Calculated properties

r2SCAN+U gives NaAlV3O8 in Cm a volume of 11 Å³ per atom.
DFT (PBEsol) gives LaAlF6 in R-3m a volume of 11 Å³ per atom.
r2SCAN meta-GGA gives LiAlSi3O8 in P1 a volume of 14 Å³ per atom.
r2SCAN+rVV10 gives Li3WO3F3 in P21/m a volume of 11 Å³ per atom.
r2SCAN meta-GGA gives TaPd6In in P4/mmm a volume of 16 Å³ per atom.
r2SCAN meta-GGA gives CdBi2 in I4122 a volume of 35 Å³ per atom.
r2SCAN+U predicts that K3VF6 in R-3m has a volume of 18 Å³ per atom.
Experimentally, LiAlSi2O6 (C2/c) has a volume of 9.74 Å³/atom (diffraction). r2SCAN meta-GGA predicts that LiAlSi2O6 in I-4 has a volume of 12 Å³ per atom.